Computed values

compound	method	result	observed
fcc Co	DFT-PBE	single-crystal elastic constant C12 170.5 GPa; single-crystal elastic constant C44 145.0 GPa; maximum atom-resolved spin moment 1.714 μB	C12 = 160 GPa (298 K), C44 = 92 GPa (298 K); Co (cubic close-packed (fcc), nanocrystalline, Fm-3m): ordered moment = 1.8 μB (film, 21.6 nm, for Co, 300 K, SQUID magnetometry)
fcc Ni	DFT-PBE	single-crystal elastic constant C12 157.4 GPa; single-crystal elastic constant C44 129.4 GPa; maximum atom-resolved spin moment 0.640 μB; ν<sub>H</sub> 0.293; longitudinal wave velocity of the polycrystalline aggregate 5.999 km s⁻¹; aggregate shear-wave velocity V<sub>S</sub> 3.245 km s⁻¹	C12 = 147 GPa (cubic, single crystal, 298 K), C44 = 122 GPa (fcc, single crystal), ordered moment = 0.6 μB (for Ni, reduced to saturation at 0 K), Poisson's ratio = 0.3 (fcc, 298 K), longitudinal speed of sound = 5850 m/s, transverse speed of sound = 3 km/s (approximate)